Computed values

Mg2Cd4ZnS7 (R-3m)
functional: DFT-PBE
a-axis length: 3.790 Å
c: 65.28 Å
mass density: 4.833 g/cc
mean nearest-neighbour (NN) spacing: 2.665 Å
d_min(Cd–first shell): 2.721 Å
maximum first-shell Cd–neighbour separation r_max: 2.740 Å

monoclinic hafnium niobium oxide Hf3NbO8 (P2/m, No. 10)
functional: PET-OMat-S (machine-learned potential)
shear modulus (VRH average): 89.40 GPa
Hill-averaged Young's modulus: 234.4 GPa
Voigt-Reuss-Hill Poisson ratio ν_VRH: 0.311
longitudinal wave velocity of the polycrystalline aggregate: 6.273 km s⁻¹
transverse acoustic velocity vT in polycrystalline form: 3.284 km s⁻¹
ΘD (elastic): 469.7 K

orthorhombic PbGe3Te4 (Cmmm, No. 65)
functional: DFT-PBE
mean atomic volume: 29 Å3/atom

Cd3Mg3SSe5 (P3m1)
functional: DFT-PBE
shear modulus (VRH average): 15.54 GPa
Hill-averaged Young's modulus: 41.91 GPa
single-crystal elastic constant C11: 68.21 GPa
single-crystal elastic constant C12: 38.05 GPa
single-crystal elastic constant C13: 32.02 GPa

Sr3HfTi2O9 (P4/mmm), at 5 GPa
functional: DFT-PBEsol
CBM effective mass: 0.59 m_0

trigonal YOF, +2.4% isotropic strain within the (0001) plane
functional: PET-MAD-S 1.6 (machine-learned potential)
mean atomic volume: 13 Å3/atom
expt.: unstrained YOF (R-3m): volume = 13.10 Å³/atom (diffraction)

BiSbTe3, 2D sheet
functional: DFT-PBE
ionization potential (IP): 5.2 eV

tetragonal MgF2, -3% strain applied along the [100] axis
functional: GW (G0W0@PBE)
computed minimum direct band gap: 11.44 eV
expt.: unstrained MgF2 (P42/mnm): band gap = 12.4 eV (reflectance)